Simulation summary

1. tetragonal TiHfCN (P4/mmm), (110) surface, 8.9 Å film: DFT-PBE work function 3.18 eV
2. monoclinic ordered Sn₀.₂Ge₀.₈Se₀.₄Te₀.₆ (Cm), (010) surface, 8.2 Å film: DFT-PBEsol mean distance to the nearest neighbour 2.699 Å, distance between the film's outermost nuclei 6.723 Å, shortest distance between two atoms 2.565 Å
3. tetragonal PbSn₄Se₅ (I4/mmm), (100) surface, 6.3 Å film: DFT-PBEsol work function 4.24 eV
4. monoclinic ordered GaTe₀.₂₅Se₀.₇₅ (P2/m), 2D slab, 1 layer: PBE+rVV10L (remark: doubtful) electron affinity 3.85 eV
5. monoclinic ordered PdGe₀.₅Si₀.₅ (P2₁/m): MACE-MPA-0 (machine-learned potential) bulk modulus 125 GPa
6. BiSbSe₂Te, I dopant on a Te site in a sheet, 1 in 7: DFT (LDA) (remark: doubtful) work function 4.92 eV
7. monoclinic Sc₃Al₂GaN₆ (C2/m): DFT-PBE formation energy -1.29 eV/atom
8. Fe (Fm-3m), (001) surface, 5.1 Å film: DFT-PBE (remark: doubtful: it includes the strain energy of another functional's geometry) surface energy 3.46 J/m2 [measured: Fe (phase not stated): mean surface energy 2.08 J/m² (at melting point)]
9. AlSb, (110) surface, 17.6 Å film: DFT-PBEsol electron affinity 4.20 eV [measured: electron affinity 3.65 eV (single crystal, (110) face, photoelectric threshold minus gap)]
10. tetragonal MgZn₂S₂Se (I-4m2): PBE+D3(BJ) hole mass (harmonic mean over directions) 0.405 m_e
11. monoclinic AuCu₅ (P2/m), (001) surface, 12.8 Å film: PET-MAD-S 1.6 (machine-learned potential) surface energy 1.68 J/m2
12. theta-Al₂O₃, (110) surface, 8.6 Å film: DFT-PBE electron affinity 3.24 eV [measured: Al2O3 (amorphous): electron affinity 3 eV]
13. tetragonal ZrO₂, (100) surface, 3.6 Å film: DFT-PBE electron affinity 2.67 eV [measured: ZrO2 (phase not stated): electron affinity 2.4 eV]
14. inverse Heusler Mn₂CoAl: DFT-PBEsol (remark: doubtful) magnetic moment 0.50 μB/atom [measured: saturation moment per atom 0.4825 μB (polycrystal, spontaneous magnetisation from isotherms at 2 K up to 10 T)]
15. ZrSi3O8 (P2/m): TASK calculated band gap 2.38 eV
16. rhombohedral Hf₂CoAuSn₂ (R3m): MACE-MPA-0 (machine-learned potential) shear modulus (Hill average) 53.00 GPa, Young's modulus (Hill average) 139.7 GPa, elastic constant C11 196.2 GPa, elastic constant C12 102.5 GPa, elastic constant C13 89.23 GPa, elastic constant C33 198.8 GPa
17. trigonal Se (P3221): PBE+D3(BJ) lattice constant a 4.059 Å, lattice constant c 5.132 Å [measured: a = 4.366, c = 4.954 Å (hexagonal A8)]
18. orthorhombic Sc₂YAlN₄ (Pmmm): SCAN electron effective mass 0.29 m_e
19. cubic Co₃NiSi₈ (Pm-3m), Sn dopant on a Si site, 1 in 16: PET-OMAD-S (machine-learned potential) substitution energy 1.62 eV
20. Hf2TiGeO8 (Cm), neutral Hf vacancy (site 1 of 2), 36-atom cell: SCAN (remark: doubtful: the moment doesn't fit the electron count, so bands are partly filled on this k-mesh) net spin moment of the cell 2.661 μB, largest spin moment on one atom 0.527 μB
21. tetragonal YFe₂Si₂ (I4/mmm): DFT-r2SCAN (remark: doubtful: it includes the strain energy of another functional's geometry) formation energy -0.49 eV/atom
22. trigonal MoSSe (P-3m1), 2D slab, 1 layer: r²SCAN+rVV10 (remark: doubtful) ionization potential 5.48 eV
23. monoclinic GeSiN₂O (P2₁), B dopant on a Si site, 25% B: DFT (LDA) net spin moment of the cell 0.997 μB, largest spin moment on one atom 0.289 μB
24. orthorhombic TiPtSi₂ (Pmn2₁): DFT-PBE lattice constant a 4.045 Å, lattice constant b 5.654 Å, lattice constant c 5.112 Å, density 8.495 g/cm³, mean distance to the nearest neighbour 2.564 Å, shortest distance between two atoms 2.541 Å
25. monoclinic Si₂CO₆ (C2), N dopant on a C site, 1 in 6: r²SCAN+D4 net spin moment of the cell 1 μB, largest spin moment on one atom 0.257 μB
26. cubic double perovskite Ba₂ZnWO₆: DFT-PBEsol static dielectric constant 30.7 [measured: static permittivity 28.1 (ceramic, at 8 GHz, sintered at 1340 C)]
27. TaW (Cmmm), (100) surface, 4.8 Å film: DFT-PBEsol work function 3.84 eV
28. orthorhombic Y₄O₄TeSe (Cmmm): LAK hole mass (harmonic mean over directions) 0.598 m_e
29. orthorhombic Co₃Fe₂Ni (Pmm2): PW91 magnetic moment 1.77 μB/atom
30. trigonal ordered Ge₀.₇₅Sn₀.₂₅ (P3m1): AM05 density of states within about 0.4 eV of the Fermi level 0.115 states/eV per atom
31. rhombohedral BiSbSeTe₂ (R3m), 2D slab, 2 layers: PBE+D3(BJ) (remark: doubtful) ionization potential 4.83 eV
32. orthorhombic ordered Si₀.₅Sn₀.₅ (Amm2), (010) surface, 16.9 Å film, hydrogen-capped: DFT-PBEsol distance between the film's outermost nuclei other than H 16.81 Å, shortest distance between two atoms other than H 2.350 Å